Simulation summary

Experimentally, CrCl3 (R-3) has an ordered moment of 2.86 μB (for Cr, at 5.5 K, by neutron diffraction, on a single crystal).
Task: estimate the BEEF-vdW result for the chromium chloride CrCl₃ in Pm3̄m, cubic (on the lattice of MoCl3).
Answer: density of states within about 0.2 eV of the Fermi level 1.361 states/eV per atom, mean Fermi velocity 1.291 10⁵ m/s, spin polarisation near the Fermi level 77.71 % and largest spin moment on one atom 2.945 μB

Task: estimate the SevenNet-0 (machine-learned potential) result for Au3 Bi1 Na2 Rb1 Sb1 in R3m, rhombohedral.
Answer: formation energy -0.39 eV/atom

Q: What does r2SCAN give for NaLi2Rh3Te6 in R-3?
A: The volume is 23.4 Å³/atom.

Q: What does HSE06+D3 give for In2 S5 Se1 Y2 in Cm, monoclinic?
A: The calculated band gap is 1.57 eV.